Calculated properties

Compound; Symmetry; System; Functional; Result; experiment
rock-salt rubidium iodide; -; on the r2SCAN+rVV10 structure; QSGW; calculated minimum direct band gap 7.39 eV; band gap = 6.1 eV (rocksalt)
bunsenite (nickel(II) oxide); -; -; DFT (r2SCAN); calculated E_gap 2.4 eV; band gap = 4.0 eV (rocksalt (cubic))
cerium nickel carbide (CeNiC2); Amm2; -; OFR2; compression modulus 163 GPa; -
L10 NbIr; -; -; MS2; cell volume per atom 16 A^3/atom; volume = 15.65 Å³/atom (diffraction)
selenium dioxide; P42/mbc; -; vdW-DF2; cell volume per atom 17 A^3/atom; volume = 14.58 Å³/atom (139 K, diffraction)
Na1 P2 S6 Sm1; P21/c; -; BEEF-vdW; "a-axis lattice constant 11.924 Å; cell parameter along the b axis 7.402 Å; unit cell dimension c 11.189 Å; beta 111.36 degrees"; -
Sr-åkermanite (Sr2MgSi2O7); P-421m; -; optB86b-vdW; "a-axis lattice constant 8.031 Å; unit cell dimension c 5.169 Å"; a = 8.011, c = 5.164 Å (295 K, powder XRD)
barium orthovanadate; R-3m; -; r2SCAN+D3; "a-axis lattice constant 5.761 Å; unit cell dimension c 21.290 Å"; a = 5.773, c = 21.339 Å (diffraction)
In1 P1 S4; I-4; on the r2SCAN structure; QSGW with the vertex; calculated minimum direct band gap 4.26 eV; band gap = 3.44 eV
Cl1 O8 Pb2 Se2 V1; P21; -; optB88-vdW; E_form -1.5 eV/atom; -
cubic cadmium selenide; F-43m; -; BLYP; compression modulus 38 GPa; CdSe (P63mc): bulk modulus = 53 GPa
Ge2 Mn1 Na2 Se6; I4/mcm; -; PBE0; cell volume per atom 28 A^3/atom; volume = 26.19 Å³/atom (153 K, diffraction)